Computed values

- Fe2 Ni1 O6 Ti1 in R3, no. 146: r2SCAN meta-GGA (remark: doubtful; without LO-TO splitting) highest Γ-point phonon frequency 677 cm-1
- Heusler VFe$_2$Al, +1% isotropic strain within the (001) plane: PET-OMat-S (machine-learned potential) (remark: without LO-TO splitting) highest Γ-point phonon frequency 375 cm-1
- purple plague (AuAl$_2$) in Fm$\bar{3}$m, no. 225: PET-OMAD-S (machine-learned potential) (remark: without LO-TO splitting) highest Γ-point phonon frequency 260 cm-1
- SnHgSe2 in P4/mmm: PET-OMAD-S (machine-learned potential) (remark: without LO-TO splitting) highest Γ-point phonon frequency 142 cm-1
- Al2 C4 Nb1 Si5 in P3m1, no. 156: PET-OMAD-S (machine-learned potential) (remark: without LO-TO splitting) highest Γ-point phonon frequency 707 cm-1
- C8H8Br4 in P21/c, at 1 GPa: rVV10 (remark: without LO-TO splitting) highest Γ-point phonon frequency 3037 cm-1
- alpha-NbO2 in I41/a: r2SCAN meta-GGA (remark: without LO-TO splitting) highest Γ-point phonon frequency 776 cm-1
- Co10 Cu1 Pd1 in Cm, no. 8: EAM (force field) (remark: without LO-TO splitting) highest Γ-point phonon frequency 307 cm-1
- Al1 Co3 Ni4 in P2/m, no. 10: EAM (force field) (remark: without LO-TO splitting) highest Γ-point phonon frequency 349 cm-1
- Cu2 Ni1 Sn1 in P4/mmm, no. 123: MACE-MPA-0 (machine-learned potential) (remark: without LO-TO splitting) highest Γ-point phonon frequency 205 cm-1
- C1 Ge2 Mo1 W1 Y2 in Cm, no. 8: SevenNet-0 (machine-learned potential) (remark: without LO-TO splitting) highest Γ-point phonon frequency 501 cm-1
- V3W2 in R-3m: SevenNet-l3i5 (machine-learned potential) (remark: without LO-TO splitting) highest Γ-point phonon frequency 194 cm-1
- Be1 Hg2 Te4 Zn1 in R3m, no. 160: vdW-DF2 (remark: without LO-TO splitting) highest Γ-point phonon frequency 422 cm-1
- Al2 O7 Ti2 in C2/m, no. 12: GGA-PBEsol (remark: without LO-TO splitting) highest Γ-point phonon frequency 957 cm-1
- ZrGeO4 in I-4m2: SevenNet-l3i5+D3(BJ) (machine-learned potential) (remark: without LO-TO splitting) highest Γ-point phonon frequency 700 cm-1; vs observed: ZrGeO4 (I41/a): highest zone-centre phonon = 802 cm⁻¹ (powder, Raman spectroscopy)
- Ge1 Mg1 O6 Sc2 in P$\bar{6}$m2, no. 187: rigid-ion Morse (force field) (remark: without LO-TO splitting) highest Γ-point phonon frequency 840 cm-1
- Ag1 Cu1 Ir4 in Amm2, no. 38: GGA-PBEsol (remark: without LO-TO splitting) highest Γ-point phonon frequency 218 cm-1
- Ag3 Al2 In1 Se6 in I$\bar{4}$2d, no. 122: MACE-MPA-0 (machine-learned potential) (remark: without LO-TO splitting) highest Γ-point phonon frequency 347 cm-1
- Mo4 Nb3 Ta3 W4 in Amm2, no. 38, Amm2 configuration, 67% heteroatomic pairs: GGA-PBEsol (remark: without LO-TO splitting) highest Γ-point phonon frequency 263 cm-1
- Bi2 Ca1 Tl2 in P6$_3$/mmc, no. 194: MACE-MPA-0 (machine-learned potential) (remark: without LO-TO splitting) highest Γ-point phonon frequency 132 cm-1
- Cd1 N2 Ti1 in I4$_1$/amd, no. 141: PET-OMat-S (machine-learned potential) (remark: without LO-TO splitting) highest Γ-point phonon frequency 547 cm-1
- Mo4 Ti3 in I4/mmm, no. 139: MACE-MPA-0 (machine-learned potential) (remark: without LO-TO splitting) highest Γ-point phonon frequency 241 cm-1
- Cu1 Pd1 Pt1 V1 in F$\bar{4}$3m, no. 216: MACE-MPA-0 (machine-learned potential) (remark: without LO-TO splitting) highest Γ-point phonon frequency 171 cm-1
- CdTeO$_4$ (cadmium tellurate) in Pmn2$_1$, no. 31: GGA-PBEsol (remark: without LO-TO splitting) highest Γ-point phonon frequency 803 cm-1
- Hf1 Rh4 Si1 Zn2 in P4/mmm, no. 123: GGA-PBEsol (remark: without LO-TO splitting) highest Γ-point phonon frequency 295 cm-1
- Co2 Ni3 Pd4 in C2/m, no. 12: EAM (force field) (remark: without LO-TO splitting) highest Γ-point phonon frequency 248 cm-1
- Al1 Ba1 Zn2 in Cmcm, no. 63: MACE-MPA-0 (machine-learned potential) (remark: without LO-TO splitting) highest Γ-point phonon frequency 271 cm-1
- Cs1 Li3 S2 in P$\bar{4}$m2, no. 115: SevenNet-0 (machine-learned potential) (remark: without LO-TO splitting) highest Γ-point phonon frequency 310 cm-1
- Co2Al in P63/mmc: MACE-MPA-0 (machine-learned potential) (remark: without LO-TO splitting) highest Γ-point phonon frequency 357 cm-1
- Pb7Bi2 in P-31m: PET-MAD-S 1.6 (machine-learned potential) (remark: without LO-TO splitting) highest Γ-point phonon frequency 68 cm-1
- Ge1 O8 Si1 Sn2 in I$\bar{4}$, no. 82: SevenNet-0 (machine-learned potential) (remark: without LO-TO splitting) highest Γ-point phonon frequency 810 cm-1
- rhombohedral arsenic, -1% strain applied along the [1$\bar{1}$00] axis: PET-OMAD-S+D3(BJ) (machine-learned potential) (remark: doubtful: it relaxed to a cell whose proportions differ from the given one's by over 8%; without LO-TO splitting) highest Γ-point phonon frequency 228 cm-1; vs observed: unstrained As (R-3m): highest zone-centre phonon = 257 cm⁻¹ (A1g mode, crystalline arsenic, Raman)